DFT results

[rev-vdW-DF2] ScCl3 (R-3, rhombohedral): ΔE_f = -2.3 eV per atom; vs experiment: formation enthalpy = -930 kJ/mol (298 K, thermochemical tables)